compound	symmetry	case	method	remark	E_vac − EF [eV]	experiment
Pt₆NiZn₂	Fmmm	(001) surface, 11.7 Å film	PBEsol	-	5.4	-
Co5Ga4Al	P4/mmm	(110) surface, 8.0 Å film	HSEsol	-	4.9	-
Sr₂Ni₃	Cmce	(110) surface, 6.7 Å film	HSE12	-	2.7	-
WNi2	P6/mmm	(10-10) surface, 14.0 Å film	PBEsol	-	4.9	-
Rh₃Ni₄	I4/mmm	(001) surface, 12.2 Å film	LDA	doubtful	5.4	-
MnSn	P6/mmm	(10-10) surface, 16.9 Å film	r2SCAN	-	4.4	-
NbFeGe	Pnma	(010) surface, 3.8 Å film	r2SCAN	doubtful: the cells may be in different spin or electronic states, so their differences needn't come from the stated change	4.5	-
YScIrZn	F4̄3m	(110) surface, 9.5 Å film	vdW-DF3-opt1	-	3.5	-
CaFeC	P4/nmm	(101) surface, 12.6 Å film	mBEEF	-	3.8	-
Mg3Ru2PtSn3	P-62m	(10-10) surface, 6.5 Å film	PBEsol	-	4.4	-
Sr₂CuFeO₃S	P4/nmm	(100) surface, 3.8 Å film	PBEsol	-	3.8	-
Sn₄SbAs₂	I4̄2m	(101) surface, 15.7 Å film	PBEsol	-	4.3	-
Ta₈Zn	I4/mmm	(100) surface, 9.6 Å film	r²SCAN+SOC	-	3.9	-
Hf₂AlN	R3̄m	(112̄0) surface, 4.7 Å film	HSE06	-	3.5	-
Pt	I4/mmm	(110) surface, 11.9 Å film	HSE06	-	5.6	Pt (Fm-3m): work function 5.4 eV ((110) face)
Sc₂Cu₂Sn	P4/mbm	(101) surface, 7.8 Å film	r2SCAN	-	3.2	-
Ta₅Co	C2/m	(100) surface, 4.8 Å film	r2SCAN	doubtful	3.8	-
L12 NbRh₃	-	(311) surface, 4.6 Å film	PBEsol	-	4.5	-
ZrTi₂Sn₂S₁₀	-	As_{S} center (next to 3 Ti) in a sheet, 1 in 30	r2SCAN	-	6.3	-
InSb	P4₂/mnm	(110) surface, 8.4 Å film	r2SCAN	-	4.8	InSb (F-43m): work function 4.75 eV (single crystal, (110) face, n-type)
Mo₂Ni	I4/mcm	(101) surface, 7.4 Å film	r2SCAN	-	4.6	-
AuSn	P4/mmm	(110) surface, 19.5 Å film	r2SCAN	-	4.4	-
Ba₂SrCa	R3m	(112̄0) surface, 6.2 Å film	PBEsol	-	2.5	-
Ta₂W₃	P4/mmm	(110) surface, 9.0 Å film	optB88-vdW	-	5.0	-
CaScHf₂N₄	Imma	(110) surface, 11.4 Å film	PBEsol	-	2.2	-
Hf₂TaS₃Te₃	-	Bi_{Te} center (site 2 of 3) in a sheet, 1 in 9	r²SCAN+D3(BJ)	doubtful	4.6	-
Sc₂SbSe	Pnma	(100) surface, 13.5 Å film	r2SCAN	-	4.2	-
Au₂CuZn₄	R3̄m	(0001) surface, 20.4 Å film	r²SCAN+SOC	doubtful	4.3	-
YAuAgIn	F4̄3m	(110) surface, 4.9 Å film	r²SCAN+rVV10	-	3.9	-
CsRu₂As₂	I4/mmm	(101) surface, 7.7 Å film	PBEsol	-	3.9	-
V2In	I4/mmm	(110) surface, 8.9 Å film	HSE06	-	4.6	-
NiCu	-	(001) film, about 8 Å thick ({10-11} on the underlying hexagonal axes), with Pt for the outermost Cu	r2SCAN	doubtful: the cells may differ in a second way, such as a distortion that only some of them made, so their differences needn't come from the stated change	5.5	-